{"compound": "monoclinic La2SnO5 (20-1) surface", "space_group": "C2/c", "method": "r2SCAN+rVV10", "E_surf [J/m2]": 0.9}
{"compound": "monoclinic Sr3MgSi2O8 (tristrontium magnesium disilicate)", "space_group": "C2/c", "method": "DFT-r2SCAN", "absolute ratio of negative- to positive-Grüneisen mode contributions to thermal expansion at 300 K, calculated with r²SCAN [%]": 0.00, "mean linear thermal expansion coefficient at 300 K within the full quasi-harmonic approximation (r2SCAN) [10⁻⁶/K]": 11.0, "mean linear CTE (300–1000 K) mismatch with 5 × 10⁻⁶/K (r2SCAN) [10⁻⁶/K]": 6.76}
{"compound": "cubic ZnRh2O4 (zinc rhodate)", "space_group": "Fd-3m", "system": "temperature: 300, grain: 20, mass of: Rh, mass: 45.0", "method": "Boltzmann equation in r2SCAN, with Rh's mass set to 45", "κ_l,avg (300 K, BTE, r2SCAN, mass of one element modified) [W/(m K)]": 37.64, "largest principal value of the r2SCAN BTE lattice thermal conductivity tensor at 300 K with the mass of one element artificially altered [W/(m K)]": 37.64, "minimum over directions of the lattice thermal conductivity κ_l at 300 K from r2SCAN Boltzmann transport with mass substitution on one element [W/(m K)]": 37.64, "κ_L,max/κ_L,min at 300 K (r²SCAN, BTE, mass of one element modified)": 1.00, "κ_lat (avg., isotopically pure, 300 K, r2SCAN-BTE, mass of one element modified) [W/(m K)]": 38.59, "r²SCAN BTE mode-averaged phonon linewidth normalized by frequency at 300 K with mass substitution on one element [%]": 0.61}
{"compound": "monoclinic Ta2V2C3", "space_group": "C2/m", "method": "Eliashberg theory (on r2SCAN's linear response, with PBEsol's spin-orbit correction)", "λ × mean-squared phonon energy from r2SCAN (SOC correction included, if any) [meV²]": 888, "Allen-Dynes logarithmic average frequency ω_ln (r2SCAN, any SOC correction included) [meV]": 29.1}
{"compound": "stannite CZGeS", "method": "an optimally tuned hybrid with spin-orbit coupling", "calculated band gap [eV]": 1.8, "observed": "band gap = 2.25 eV (stannite, 300 K, direct)"}
{"compound": "chalcopyrite-type zinc tin diphosphide", "method": "Boltzmann equation in r2SCAN", "Wigner coherence term as a fraction of the total lattice thermal conductivity at 300 K (r2SCAN, Boltzmann transport) [%]": 0.45, "max/min LTC anisotropy at 300 K (DFT-r2SCAN + BTE)": 1.03, "lattice contribution to the thermal conductivity along the least conducting axis at 300 K, calculated by solving the BTE with the r²SCAN functional [W/(m K)]": 38.09, "mean fractional phonon linewidth at T = 300 K from r²SCAN Boltzmann transport calculations [%]": 0.36, "average lattice thermal conductivity at 300 K (r2SCAN) [W/(m K)]": 38.44, "observed": "thermal conductivity = 4.2 W/(m K) (polycrystal, 300 K, flash thermal diffusivity)"}
{"compound": "orthorhombic Sr2CaSb2", "space_group": "Ibam", "method": "DFT-HSE06", "calculated band gap [eV]": 1.7}
{"compound": "orthorhombic ZnAlAsSe", "space_group": "Pmm2", "method": "DFT-HSE06", "calculated band gap [eV]": 1.9}
{"compound": "Rb3BiO4", "space_group": "R3c", "method": "DFT-HSE06", "calculated minimum direct band gap [eV]": 3.28}
{"compound": "yttrium gallium garnet (YGG)", "method": "r2SCAN0", "magnetic moment [Bohr magnetons per atom]": 0.0}
{"compound": "NaNb3O6", "space_group": "Immm", "method": "DFT-HSE06", "magnetic moment [Bohr magnetons per atom]": 0.0}
{"compound": "orthorhombic Sr2Cd6In", "space_group": "Cmcm", "method": "DFT-r2SCAN", "heat of formation [eV per atom]": -0.3}
{"compound": "triclinic FeVMoO7", "space_group": "P-1", "method": "HSE06, on the structure from r2SCAN+U+rVV10, of the electrons alone, at long wavelengths", "birefringence magnitude": 0.145, "refractive index (RI)": 2.018}
{"compound": "orthorhombic BiCuPdS3", "space_group": "P212121", "method": "DFT-r2SCAN", "volume [Å3/atom]": 20}
{"compound": "triclinic Ca2La2MgTi3O12 (-112) surface", "space_group": "P1", "method": "DFT-r2SCAN", "E_surf [J/m2]": 1.3}
{"compound": "orthorhombic Zn2VN3", "space_group": "Cmc21", "method": "DFT-r2SCAN", "magnetic moment [Bohr magnetons per atom]": 0.0}
{"compound": "CdZnS2", "space_group": "P-4m2", "method": "DFT-r2SCAN", "rigidity modulus [GPa]": 24, "Young's modulus (Y) [GPa]": 65}
{"compound": "orthorhombic MnFeCo6 (001) surface", "space_group": "Amm2", "method": "DFT-r2SCAN", "E_surf [J/m2]": 2.4}
{"compound": "beta-molybdenum diboride (10-17) surface", "space_group": "R-3m", "method": "DFT-r2SCAN", "E_surf [J/m2]": 2.9}
{"compound": "CuIn2AsTe2", "space_group": "Cc", "method": "DFT-HSE06", "calculated band gap [eV]": 0.7}
{"compound": "tetragonal Ag2CdSiTe4", "space_group": "I-42m", "system": "temperature: 900, bands: hse06, carriers: holes, doping: 19", "method": "perturbation theory (r2SCAN)", "ε_∞ used in AMSET": 9.4}
{"compound": "trigonal GaSiO3", "space_group": "P-31m", "method": "DFT-r2SCAN", "lattice contribution to the thermal conductivity along a at 300 K (Boltzmann transport, r2SCAN functional) [W/(m K)]": 49.70, "b-axis κ_l at T = 300 K obtained by solving the BTE with the r²SCAN functional [W/(m K)]": 49.70, "κ_ph ∥ c (300 K, BTE, r2SCAN) [W/(m K)]": 30.01, "MFP below which phonons contribute 50% of κ_lat at 300 K (r²SCAN, BTE) [nm]": 295.7, "mean κ_lat at 300 K with no phonon–isotope scattering (r2SCAN phonon BTE) [W/(m K)]": 43.72, "4-phonon to total scattering rate ratio for heat-carrying modes (phonon BTE, r2SCAN, 300 K) [%]": 2.0}
{"compound": "tetragonal Al2BiAs (112) surface", "space_group": "P-4m2", "method": "r2SCAN+rVV10", "E_surf [J/m2]": 0.7}
{"compound": "scheelite-type CaZnF4", "method": "r2SCAN+rVV10", "lowest optical phonon frequency ω_opt(Γ) [cm-1]": 77, "wavenumber of the highest vibrational mode at the Brillouin zone center with TO–LO splitting [cm-1]": 528}
{"compound": "tetragonal Th2Cu2Sn", "space_group": "P4/mbm", "method": "DFT-r2SCAN", "magnetic moment [Bohr magnetons per atom]": 0.0}
{"compound": "monoclinic ZnFeF4", "space_group": "P2/c", "method": "r2SCAN+U", "maximum atomic magnetic moment μ_max [Bohr magnetons]": 3.48, "J_s [T]": 0.00, "lowest energy among non-FM spin configurations, referenced to FM [meV per magnetic atom]": -1}
{"compound": "cubic Ni3Zn", "space_group": "Pm-3m", "method": "DFT-r2SCAN", "rigidity modulus [GPa]": 77, "Young's modulus (Y) [GPa]": 203}
{"compound": "triclinic Cu2Nb2O7", "space_group": "P-1", "method": "Boltzmann equation in r2SCAN+U", "κ_C/(κ_P + κ_C) at T = 300 K (r2SCAN+U phonon BTE) [%]": 29.78, "average phonon linewidth-to-frequency ratio at 300 K from the Boltzmann transport equation with r2SCAN+U [%]": 4.00}
{"compound": "rhombohedral Bi2TeS2", "space_group": "R3m", "method": "r2SCAN+rVV10", "lattice contribution to the thermal conductivity along a at 300 K (Boltzmann transport, r2SCAN functional) [W/(m K)]": 2.12, "b-axis κ_l at T = 300 K obtained by solving the BTE with the r²SCAN functional [W/(m K)]": 2.12, "κ_ph ∥ c (300 K, BTE, r2SCAN) [W/(m K)]": 0.83, "MFP below which phonons contribute 50% of κ_lat at 300 K (r²SCAN, BTE) [nm]": 41.3, "mean κ_lat at 300 K with no phonon–isotope scattering (r2SCAN phonon BTE) [W/(m K)]": 1.70, "4-phonon to total scattering rate ratio for heat-carrying modes (phonon BTE, r2SCAN, 300 K) [%]": 8.3}
{"compound": "orthorhombic MgHgSe2", "space_group": "Pmn21", "method": "r2SCAN+rVV10", "heat of formation [eV per atom]": -0.8}
{"compound": "hexagonal TiPdGe", "space_group": "P-62m", "method": "r2SCAN, for the best-conducting or the mean polarisation", "remark": "above a zero of ε1 at 0.15 eV that is too damped to count", "lowest plasmon resonance energy (max-conductivity or avg. polarization) [eV]": 17.71}
{"compound": "monoclinic Hf2Zr2N3 (001) surface", "space_group": "C2/m", "method": "DFT-r2SCAN", "electron work function [eV]": 3.5}